GaAs (biaxial ε_∥ = +2%, (001) plane) was studied in SevenNet-0 (machine-learned potential) (remark: without LO-TO splitting), where its top optical phonon equals 215 cm-1. In experiments on unstrained GaAs (F-43m), the highest zone-centre phonon is 269.1 cm⁻¹ (polycrystal, 295 K, micro-Raman). ordered Ta0.5Nb0.5Co2 (#216) (spin polarization neglected) was studied in GGA-PBEsol, where its lattice constant a equals 6.636 Å, its density equals 11.58 g/cm³ and its mean distance to the nearest neighbour equals 2.478 Å. Within GGA-PBEsol, Al5Co3 (#6) (+2% biaxial strain parallel to (001), zero out-of-plane strain) is found to have a mean distance to the nearest neighbour of 2.434 Å, a shortest distance from Al to its first shell of neighbours of 2.369 Å and a longest distance from Al to its first shell of neighbours of 2.897 Å. Within GGA-PBE, Al2Sn (#71) (at 2 GPa) is found to have a longest distance from Sn to its first shell of neighbours of 3.183 Å and a change in volume of -3.289 %.